Computed values

Task: estimate the r²SCAN result for a neutral vacancy on the tellurium sublattice (V_Te) (next to 1 Cd, 2 Mg and 1 Zn) in monoclinic ZnCd2Mg2Te5 in Cm, #8 (vs. pure elements, 30 atoms/cell).
Answer: defect formation enthalpy ΔH_f 3.3 eV

Experimentally, Co (Fm-3m) has a mean surface energy of 2.282 J/m² (high temperature, near melting point).
Q: What does GGA-PBE give for the (1 1 1) beta-cobalt metal surface (film thickness 12.0 Å) (remark: doubtful: it includes the strain energy of another functional's geometry)?
A: The surface energy per unit area is 2.1 J/m2.

Q: What does DFT-LDA give for As substituting for Se in a sheet of SiSSe (1 in 12) (remark: doubtful)?
A: The work function Φ is 5.8 eV.

Task: estimate the DFT-LDA result for antimony incorporated on the tellurium sublattice (Sb_Te) (site 4 of 4) in a sheet of Ga3Te2Se (8.33% Sb substitution) (remark: doubtful).
Answer: total spin moment per cell 0.491 μB and highest spin moment of any atom 0.152 μB

Q: What does GGA-PBE give for monoclinic Sb2AsPF in C2/m, #12?
A: The formation enthalpy is -0.5 eV per atom.

Q: What does GGA-PBEsol give for an ultrathin sheet of PtTaS3Se?
A: The density of states N(E) averaged over approximately E_F ± 0.4 eV is 0.464 states/eV per atom.

Task: estimate the GGA-PBEsol result for hexagonal ZrHf5 in P-6m2, #187.
Answer: incompressibility 111 GPa

Q: What does GGA-PBE give for the (10-10) surface of layered hexagonal AlN in P63/mmc (8.6 Å film)?
A: The average nearest-neighbor distance is 1.896 Å, the distance between the top and bottom atomic planes of the slab is 6.771 Å and the closest atom–atom distance is 1.875 Å.

Task: estimate the DFT-LDA result for the (111) surface of Mg3Cd in Pm-3m (10.0 Å film).
Answer: average nearest-neighbor distance 3.052 Å, distance between the top and bottom atomic planes of the slab 7.786 Å and closest atom–atom distance 3.049 Å

Task: estimate the HSE06@PBE result for sulfur incorporated on the tellurium sublattice (S_Te) (site 3 of 3) in a sheet of Sb4Se3Te3 (1 out of 6) (remark: doubtful).
Answer: valence band maximum below the vacuum level 5.3 eV

Task: estimate the GGA-PBE result for the (10-10) alpha-nickel monosulfide surface in P63/mmc, #194 (film thickness 11.9 Å).
Answer: average nearest-neighbor distance 2.340 Å, distance between the top and bottom atomic planes of the slab 10.84 Å and closest atom–atom distance 2.325 Å

Task: estimate the r2SCAN+SOC result for a neutral vacancy on the phosphorus sublattice (V_P) (site 3 of 3) in monoclinic Ga2In4P3As3 in Cm, #8 (vs. pure elements, 36 atoms/cell) (remark: doubtful: it includes the strain energy of another functional's geometry).
Answer: defect formation enthalpy ΔH_f 2.7 eV

Task: estimate the LDA+SOC result for an ultrathin sheet of CdI2-type magnesium diiodide (1-layer-thick film).
Answer: valence band maximum below the vacuum level 6.2 eV

Measurements on bulk Ni (Fm-3m) find a band gap of 0 eV (a metal, no gap).
Q: What does revPBE give for the (1 1 1) nickel surface (film thickness 9.9 Å)?
A: The calculated band gap E_g is 0.0 eV.

Q: What does GGA-PBE give for the (1 1 1) surface of vacancy-ordered double perovskite rubidium hexachlorotitanate(IV) in Fm-3m, #225 (film thickness 17.7 Å)?
A: The average nearest-neighbor distance is 2.625 Å, the distance between the top and bottom atomic planes of the slab is 14.62 Å and the closest atom–atom distance is 2.343 Å.

In the lab, undoped LaCuOS (P4/nmm) shows a band gap of 3.1 eV.
Task: estimate the r²SCAN result for a neutral hydrogen interstitial defect (H_i) in tetragonal lanthanum copper oxysulfide in P4/nmm, #129 (biaxial ε_∥ = +1% on (001), 32 atoms/cell).
Answer: calculated largest eigenvalue gap in the neighborhood of the Fermi level 1.743 eV and calculated electronic gap between occupied and empty levels 0.000 eV

In experiments on GaP (F-43m), the ionisation energy is 6.01 eV.
Task: estimate the GGA-PBEsol result for the (10-10) wurtzite gallium(III) phosphide surface in P63mc, #186 (film thickness 13.3 Å).
Answer: valence band maximum below the vacuum level 5.2 eV

Q: What does GGA-PBE give for a neutral C interstitial in SnSi5C6 in Cm (24-atom cell, from the pure elements)?
A: The defect formation enthalpy ΔH_f is 5.4 eV.

Q: What does PET-OMat-S (machine-learned potential) give for a neutral vacancy on the nitrogen sublattice (V_N) (site 4 of 8) in monoclinic SiGe5N8 in Pm, #6 (vs. pure elements, 28 atoms/cell)?
A: The defect formation enthalpy ΔH_f is 2.3 eV.

Task: estimate the GGA-PBE result for the (11-20) rhombohedral scandium orthoaluminate surface in R3c, #161 (film thickness 7.6 Å).
Answer: calculated band gap E_g 3.7 eV

Q: What does LAK give for trigonal Al2GaAsSb2 in P3m1, #156?
A: The m_e* is 0.10 m_0.

Q: What does GGA-PBEsol give for the (100) surface of AuCu in Pmmn (4.2 Å film)?
A: The surface energy per unit area is 1.5 J/m2.

Task: estimate the DFT-LDA result for a neutral vacancy on the manganese sublattice (V_Mn) (site 2 of 2) in triclinic MnSb2Se4 in P-1, #2 (cell size N_atoms = 28) (remark: not the ground state; doubtful).
Answer: spin polarisation in the vicinity of the Fermi level 78.71 %

Task: estimate the r²SCAN result for a neutral Pt-on-Se antisite (site 2 of 4) in Pt5S2Se8 in P-3m1 (45-atom cell, from the pure elements) (remark: doubtful: it includes the strain energy of another functional's geometry).
Answer: defect formation enthalpy ΔH_f 0.7 eV